Computed values

| Formula | Space group | System | experimental value | Functional | Remark | Result |
|---|---|---|---|---|---|---|
| calcium carbide-III | #12 | - | - | HSE06 | - | calculated max. energy gap near E_F 3.609 eV; calculated HOMO-LUMO energy gap ΔE_HL 3.609 eV |
| Nb₂O₈TiZn | #3 | In on the Zn site, 1 of 4 replaced | - | HSE06 | - | calculated max. energy gap near E_F 3.884 eV; calculated HOMO-LUMO energy gap ΔE_HL 0.000 eV; net magnetic moment of the simulation cell (spin only) 1 μB; maximum site-projected spin moment 0.138 μB |
| silica | #15 | Te on the Si site (site 1 of 2), 1 of 12 replaced | undoped SiO2 (phase not stated): band gap 9.1 eV (298 K) | HSE06 | - | calculated max. energy gap near E_F 5.293 eV; calculated HOMO-LUMO energy gap ΔE_HL 5.293 eV |
| Cu₂F₈Mg | #97 | - | - | PBEsol | doubtful: two programs disagree under PBEsol | calculated max. energy gap near E_F 0.935 eV; calculated HOMO-LUMO energy gap ΔE_HL 0.935 eV |
| BeCdGe2P4 | I-4 | Hg substituting for Cd, 1 in 5 | - | HSE06 | - | calculated max. energy gap near E_F 1.691 eV; calculated HOMO-LUMO energy gap ΔE_HL 1.691 eV |
| monoclinic lanthanum tantalate | - | Nb on the Ta site, 1 of 4 replaced | - | HSE06 | - | calculated max. energy gap near E_F 4.724 eV; calculated HOMO-LUMO energy gap ΔE_HL 4.724 eV |
| Te4O9 | R-3 | Sn substituting for Te (4-fold site), 1 in 8 | - | rev-vdW-DF2 | - | calculated max. energy gap near E_F 2.097 eV; calculated HOMO-LUMO energy gap ΔE_HL 2.097 eV |
| SSeTeZn₃ | #44 | - | - | sX-LDA | - | calculated max. energy gap near E_F 1.919 eV; calculated HOMO-LUMO energy gap ΔE_HL 1.919 eV |
| scandium tantalate | #10 | - | - | RS-DDH | - | calculated max. energy gap near E_F 5.695 eV; calculated HOMO-LUMO energy gap ΔE_HL 5.695 eV |
| P₂S₆Th | #84 | neutral S vacancy defect (2-fold site), 36 atoms per supercell | - | HSE06 | - | calculated max. energy gap near E_F 3.090 eV; calculated HOMO-LUMO energy gap ΔE_HL 3.090 eV |
| 2H-YCuO2 | P63/mmc | In substituting for Cu, 1 in 8 | undoped YCuO2 (phase not stated): optical gap 3.5 eV | PBEsol | - | calculated max. energy gap near E_F 1.169 eV; calculated HOMO-LUMO energy gap ΔE_HL 1.169 eV |
| Bi2Se2ClI | P3m1 | - | - | SCAN | - | calculated max. energy gap near E_F 1.158 eV; calculated HOMO-LUMO energy gap ΔE_HL 1.158 eV |
| Al₅InSb₆ | #156 | - | - | TASK | - | calculated max. energy gap near E_F 1.725 eV; calculated HOMO-LUMO energy gap ΔE_HL 1.725 eV |
| Ba₂N₃V | #64 | - | - | MS2 | - | calculated max. energy gap near E_F 1.680 eV; calculated HOMO-LUMO energy gap ΔE_HL 1.680 eV |
| PdAg2F5 | P-1 | neutral F vacancy (site 3 of 3), 32-atom cell | - | PBEsol | doubtful | calculated max. energy gap near E_F 0.419 eV |
| eulytite (bismuth orthosilicate) | - | Sc on the Bi site, 1 of 8 replaced | undoped Bi4Si3O12 (I-43d): optical gap 4.35 eV (single crystal, transmission cut-off wavelength) | r2SCAN+SOC | - | calculated max. energy gap near E_F 4.051 eV; calculated HOMO-LUMO energy gap ΔE_HL 4.051 eV |